DFT results

| Formula | Space group | Case | experiment | Method | Remark | Result |
|---|---|---|---|---|---|---|
| ZrTiPd | P4/mmm, #123 | - | - | r2SCAN+D3(BJ)-ATM | - | formation enthalpy -0.46 eV/atom |
| CoIn6 | P4/mmm, #123 | - | - | r²SCAN | - | density of states within about 0.4 eV of the Fermi energy 0.551 states/eV per atom |
| TaMoNiAl | F-43m, #216 | - | - | r2SCAN+rVV10 | - | volume 14.5 Å³ per atom |
| Co4NiCu | R3, #146 | - | - | HSE | doubtful: the cells may be in different spin or electronic states, so their differences needn't come from the stated change | density of states within about 0.4 eV of the Fermi energy 0.320 states/eV per atom; electron spin polarization in an energy window around E_F -31.57 %; highest spin magnetic moment among all atomic sites 2.111 μ_B |
| Al5P2AsSb2 | Imm2, #44 | (100) slab, d_slab = 4.1 Å | - | HSE | - | mean distance to the closest neighbouring atom 2.381 angstrom; slab thickness between the outermost nuclei 3.361 angstrom; minimum interatomic distance 2.286 angstrom |
| YPS | Pnma, #62 | Sr substituting for Y (site 2 of 2), on 1 of 16 sublattice sites | - | r2SCAN+D3(BJ) | doubtful | M_tot per cell 0.001 μ_B; highest spin magnetic moment among all atomic sites 0.000 μ_B |
| Ti7Sn4 | R-3m, #166 | - | - | r2SCAN-L | - | density of states within about 0.4 eV of the Fermi energy 1.040 states/eV per atom |
| MoPtNi2 | I-4m2, #119 | - | - | SevenNet-0 (machine-learned potential) | doubtful: it relaxed to a cell whose proportions differ from the given one's by over 8% | volume 13.1 Å³ per atom |
| Mn3Cu4Ge2 | - | (10-10) film, about 12 Å thick (on the ordered crystal's own axes) | - | r²SCAN | - | net spin moment 1.24 μ_B/atom |
| NiAl2O4 | Fd-3m | Zn substituting for Al, 1 in 16 | - | optB88-vdW | doubtful: it includes the strain energy of another functional's geometry | substitutional energy 4.33 eV |
| platinum monoboride (PtB) | R-3m, #166 | Cl substituting for B, on 1 of 14 sublattice sites | - | r2SCAN+SOC | - | density of states within about 0.4 eV of the Fermi energy 0.257 states/eV per atom |
| Co4In3Sn4Pb | Amm2, #38 | - | - | r2SCAN+rVV10 | - | density of states within about 0.4 eV of the Fermi energy 0.678 states/eV per atom; energy relative to the composition-weighted average of CoInSn and CoSnPb in their P4/mbm forms 3.669 meV/atom |
| In2V2O7 | C2/m | (110) surface, 15.4 Å film | - | GGA-PBEsol | - | mean distance to the closest neighbouring atom 1.812 angstrom; slab thickness between the outermost nuclei 14.98 angstrom; minimum interatomic distance 1.643 angstrom |
| C2N2H5Cl | Cmc2_1, #36 | - | - | HSE06+D3 | - | theoretical direct gap E_g,dir 6.643 eV |
| Rh3Ni4 | I4/mmm, #139 | - | - | r2SCAN+rVV10 | - | net spin moment 0.88 μ_B/atom |
| Mn8N | Fm-3m, #225 | (111) slab, d_slab = 12.4 Å | - | GGA-PBEsol | doubtful | net spin moment 0.27 μ_B/atom |
| Co3Cu | - | (11-20) slab, thickness ≈ 7 Å, indexed as {110} in the underlying cubic cell | - | HSE | - | theoretical VBM–CBM gap 0.00 eV |
| magnesium metasilicate post-perovskite | Cmcm, #63 | - | - | r²SCAN | - | a-axis length 2.684 angstrom; b 9.080 angstrom; unit-cell parameter c 6.650 angstrom |
| Zr3MoSi2 | Pmc21 | neutral Zr vacancy (site 3 of 3), 24-atom cell | - | r²SCAN | - | density of states within about 0.4 eV of the Fermi energy 0.744 states/eV per atom |
| Ga2Al3N5 | Imm2, #44 | - | Al0.6Ga0.4N (alloy, wurtzite, P63mc): band gap = 4.72 eV (film, 295 K, optical transmission) | r²SCAN | - | theoretical VBM–CBM gap 3.60 eV |
| HfZrMoIr | F-43m, #216 | (110) slab, d_slab = 6.9 Å | - | r²SCAN | - | E_vac − E_F 4.35 eV |
| MnFe3Ni | R3m | - | - | PET-OMat-S (machine-learned potential) | - | isotropic shear modulus μ (Hill approximation) 86.51 GPa; Young's modulus (Voigt–Reuss–Hill average) 205.5 GPa; elastic constant C11 265.3 GPa; elastic constant C12 52.02 GPa; elastic constant C13 8.50 GPa; elastic constant C33 318.4 GPa |
| TaNb2WMo4 | P2/m, #10 | - | - | r²SCAN | - | compression modulus 245 GPa |
| SrSn4 | C2/c, #15 | Pb substituting for Sn (11-fold site), on 1 of 24 sublattice sites | - | r²SCAN | - | density of states within about 0.4 eV of the Fermi energy 0.448 states/eV per atom |
| Nb2Zn3Ga | R-3m, #166 | Hf substituting for Nb, on 1 of 8 sublattice sites | - | HSE | - | density of states within about 0.4 eV of the Fermi energy 0.350 states/eV per atom |
| Ti2NbMoC4 | R-3m, #166 | - | - | r²SCAN | - | a-axis length 3.084 angstrom; unit-cell parameter c 30.40 angstrom; mass per unit volume 6.615 g/cc; mean distance to the closest neighbouring atom 2.178 angstrom; minimum interatomic distance 2.169 angstrom |
| Pt2NiCu5 | R3m, #160 | (11-20) slab, d_slab = 3.9 Å | - | optB88-vdW | - | E_vac − E_F 4.81 eV |
| Sc2Ge3S3Te3 | R3m | Mg substituting for Sc (3-fold site), 1 in 6 | - | rVV10 | - | a-axis length 3.965 angstrom; unit-cell parameter c 63.04 angstrom; average distance from the dopant site to its 3 nearest neighbors 2.472 angstrom; ΔV/V (per-atom volumes) 0.157 % |
| Cd2AlBiO6 | R3, #146 | Zn substituting for Cd (site 2 of 2), on 1 of 8 sublattice sites | - | r²SCAN | - | substitutional energy -0.13 eV |
| Sb5Se5S2 | C2/m, #12 | (100) slab, d_slab = 13.1 Å | - | r²SCAN | doubtful | E_vac − E_F 4.40 eV |
| BaCaWO3F4 | Cc, #9 | - | - | r²SCAN | - | theoretical VBM–CBM gap 3.89 eV |
| UCoGa5 | P4/mmm, #123 | neutral Ga vacancy (12-fold site), 28 atoms per supercell | - | GGA-PBEsol | - | density of states within about 0.4 eV of the Fermi energy 0.993 states/eV per atom; electron spin polarization in an energy window around E_F 23.95 %; M_tot per cell 2.845 μ_B; highest spin magnetic moment among all atomic sites 0.717 μ_B |